Ca4P in Pm-3m by r2SCAN+rVV10 => average volume per atom 36.2 Å^3/atom
monoclinic Y<sub>4</sub>CNS<sub>2</sub> in P2/m by r²SCAN => average volume per atom 18.3 Å^3/atom
monoclinic V<sub>2</sub>Rh intermetallic in C2/m by r²SCAN => average volume per atom 13.6 Å^3/atom
cubic Rb<sub>2</sub>PbMgF<sub>6</sub> (rubidium lead magnesium fluoride) in Fm-3m by r²SCAN => average volume per atom 17.0 Å^3/atom
monoclinic C<sub>16</sub>H<sub>8</sub>Cl<sub>2</sub>CuN<sub>2</sub>O<sub>4</sub> in P2<sub>1</sub> by r2SCAN+rVV10 => average volume per atom 10.8 Å^3/atom
YMg3Pd in P21/m by r²SCAN => average volume per atom 22.3 Å^3/atom
monoclinic PdAu<sub>3</sub>I<sub>8</sub> (palladium gold iodide) in C2/m by r2SCAN+rVV10 => average volume per atom 34.5 Å^3/atom
HfTiSbP in P-3m1 by r²SCAN => average volume per atom 19.3 Å^3/atom
orthorhombic La<sub>2</sub>YMg intermetallic in Imm2 by r²SCAN => average volume per atom 33.4 Å^3/atom
Y6Pd2O in P21/c by r²SCAN => average volume per atom 24.2 Å^3/atom
LiBa2AgH6 in Fm-3m by r²SCAN => average volume per atom 13.5 Å^3/atom
tetragonal CoFeRhSe<sub>4</sub> (cobalt iron rhodium selenide) in P4<sub>1</sub>22 by r²SCAN => average volume per atom 19.1 Å^3/atom
Ra(BF4)2 in C2/m by r²SCAN => average volume per atom 13.3 Å^3/atom
antifluorite K<sub>2</sub>ReCl<sub>6</sub> by r2SCAN+rVV10 => average volume per atom 25.6 Å^3/atom [experiment: volume = 26.64 Å³/atom (diffraction)]
cubic MgAg<sub>2</sub>In intermetallic in Fm-3m by r²SCAN => average volume per atom 18.7 Å^3/atom
monoclinic Bi<sub>2</sub>CuO<sub>3</sub>(SO<sub>4</sub>) in C2/c by r²SCAN => average volume per atom 13.7 Å^3/atom